Simulation summary

| formula | symmetry | method | remark | mean atomic volume [Å³ per atom] | experiment |
|---|---|---|---|---|---|
| wurtzite-stannite Cu₂ZnGeS₄ | - | HSE06 | - | 19 | - |
| tetragonal RuPt₃ | P4/mmm | r2SCAN+SOC | - | 15 | - |
| monoclinic NaZn₂AlSeS₃ | Cm | HSE06 | - | 22 | - |
| AsP3 | R3 | r²SCAN | - | 21 | - |
| rhombohedral Fe₆ZrGe₄ | R3̄m | PBEsol | not the ground state | 13 | - |
| Fe3Co2Ni3 | P4mm | EAM (force field) | - | 11 | - |
| Ba3P2S8 | P-3m1 | PET-OMAD-S (machine-learned potential) | - | 25 | - |
| tetragonal CaRh₂Al₂ | P4/mbm | PET-MAD-S 1.6 (machine-learned potential) | - | 16 | - |
| orthorhombic Cd₂HgSeTe₂ | Cmc2₁ | HSE06 | - | 33 | - |
| tetragonal AgCuIn₂Te₄ | I4̄2m | PBEsol | - | 31 | - |
| rhombohedral CoRhF₆ | R3̄ | r2SCAN+rVV10 | - | 11 | - |
| monoclinic In₃GaTe₁₀ | Cm | rev-vdW-DF2 | - | 34 | - |
| tetragonal KMnCl₃ | P4/mbm | HSE06 | not the ground state | 25 | - |
| B2 VRu | - | r2SCAN+SOC | - | 13 | volume 13.50 Å³/atom (diffraction) |
| rhombohedral Co₂TiSnO₆ | R3 | PBEsol | - | 11 | - |
| orthorhombic Ga₅PSb₄ | Imm2 | PET-MAD-S 1.6 (machine-learned potential) | - | 27 | - |
| monoclinic CaMgHg₂Al₂ | C2/m | PBEsol | - | 21 | - |
| Al5PAs4 | Imm2 | PET-MAD-S 1.6 (machine-learned potential) | - | 22 | - |
| monoclinic La₆As₂SbP₃ | C2/m | r²SCAN | - | 30 | - |
| tetragonal Ba₈SbAs₃H₄ | I4mm | PBEsol | - | 28 | - |
| monoclinic Mo₂Mn₂VCo | C2/m | PET-OMat-S (machine-learned potential) | - | 13 | - |
| trigonal CuGe₄ | P3₁21 | PET-OMat-S (machine-learned potential) | - | 18 | - |
| orthorhombic La₃Bi₇ | Cmmm | r²SCAN | - | 32 | - |
| TaAlB | Cmcm | PBEsol | - | 12 | - |
| CdGeN2 | I-42d | r2SCAN+D3(BJ) | - | 13 | - |
| orthorhombic ScTe | Cmcm | PBEsol | - | 24 | ScTe (P63/mmc): volume 24.71 Å³/atom (293 K, diffraction) |
| TiNb4Mo5 | P4/mmm | PBEsol | - | 16 | - |
| zinc-blende SnC | F4̄3m | r²SCAN | - | 16 | - |
| Ga4P2AsSb | Cm | PBEsol | - | 23 | - |
| trigonal Hf₂TeS₃ | P3̄m1 | r2SCAN+D3(BJ) | - | 25 | - |
| monoclinic TaNO | C2/m | MACE-MPA-0 (machine-learned potential) | - | 14 | volume 13.51 Å³/atom (diffraction) |
| hexagonal MoRuGe | P6̄m2 | MACE-MPA-0 (machine-learned potential) | - | 15 | - |